Calculated properties

With r²SCAN+rVV10, we obtain for CsPaS3 (Pnma) a formation energy of -1.79 eV per atom. Calculations on ZrNiBeZn (F-43m) with r²SCAN+rVV10 yield a formation energy of -0.29 eV per atom. Calculations on HfRe<sub>2</sub>B (No. 62) with r²SCAN yield a formation energy of -0.47 eV per atom. With r²SCAN+U, we obtain for NaCo4O5 (Pm) a formation energy of -1.32 eV per atom. Calculations on K<sub>2</sub>SnS<sub>2</sub> (No. 11) with r²SCAN+rVV10 yield a formation energy of -1.00 eV per atom. Calculations on CsInBr<sub>3</sub> (No. 14) with r²SCAN+rVV10 yield a formation energy of -1.41 eV per atom. Calculations on CsTbSe<sub>2</sub> (No. 194) with GGA-PBE yield a formation energy of -1.74 eV per atom. Calculations on molybdenum ferrite (No. 74) with r²SCAN+U yield a formation energy of -1.72 eV per atom. Calculations on HfFeGe (No. 189) with r²SCAN yield a formation energy of -0.54 eV per atom. Experimentally, Cs2MoO4 (Pnma) has a formation enthalpy of -1510 kJ/mol (298 K, thermochemical tables). Calculations on Cs2MoO4 (C2/m) with HSE yield a formation energy of -2.11 eV per atom. With r²SCAN, we obtain for Mn<sub>2</sub>Ir<sub>2</sub>Al (No. 139) a formation energy of -0.64 eV per atom. With r²SCAN, we obtain for BaFe2S3 (Cmcm) a formation energy of -1.23 eV per atom. Calculations on Li<sub>5</sub>Co<sub>3</sub>H<sub>12</sub> (No. 229) with GGA-PBE yield a formation energy of -0.24 eV per atom. Experiment gives CrI2 (phase not stated) a formation enthalpy of -37.8 kcal/mol (298 K). Calculations on CrI2 (Pmmn) with GGA-PBE yield a formation energy of -0.29 eV per atom. With r²SCAN+U, we obtain for dibarium ferrite (No. 74) a formation energy of -2.34 eV per atom. Calculations on RbNbSe2 (P63/mmc) with HSE06+D3 yield a formation energy of -1.19 eV per atom. Experimentally, Co2TiO4 (Fd-3m) has a formation enthalpy of -1447 kJ/mol (298 K). With r²SCAN+U+rVV10, we obtain for Co2TiO4 (R3m) a formation energy of -2.10 eV per atom. When Ba(IO3)2·H2O (C2/c) is measured, the formation enthalpy is -316 kcal/mol for Ba(IO3)2(H2O), or -1.142 eV/atom (298 K). With r²SCAN, we obtain for Ba(IO3)2·H2O (C2/c) a formation energy of -1.11 eV per atom. Calculations on hexagonal lithium strontium phosphate with HSE yield a formation energy of -2.79 eV per atom. Calculations on LaRuCuP<sub>2</sub> (No. 129) (spin-restricted) with r²SCAN yield a formation energy of -1.01 eV per atom. Calculations on RbFe<sub>2</sub>Cl<sub>2</sub>F<sub>5</sub> (No. 63) with r²SCAN+rVV10 yield a formation energy of -2.34 eV per atom. Calculations on SrCaCl<sub>3</sub> (No. 65) with r²SCAN yield a formation energy of -2.40 eV per atom. Calculations on Pd<sub>6</sub>Al<sub>2</sub>Ge (No. 189) with r²SCAN yield a formation energy of -0.69 eV per atom. With GGA-PBE, we obtain for Eu<sub>4</sub>O<sub>3</sub>Br<sub>2</sub> (No. 164) a formation energy of -2.43 eV per atom.